Computed values

[r2SCAN meta-GGA] Sr2NiSi2 [P21/m], (001) surface: surface energy = 0.5 J/m²
[r2SCAN meta-GGA] Ti2BaK2Cs6O9 [P-1]: calculated least direct gap = 2.22 eV
[r2SCAN+U+rVV10] copper dinitrate (Cu(NO3)2) [P-3]: volume = 17 Å³ per atom [measured: Cu(NO3)2 (Pmn21): volume 12.92 Å³/atom (diffraction)]
[r2SCAN meta-GGA] BeK2S2 [Ibam]: density = 2.14 g/cm³, energy above competing phases = -44 meV/atom, cohesive energy = 3.62 eV/atom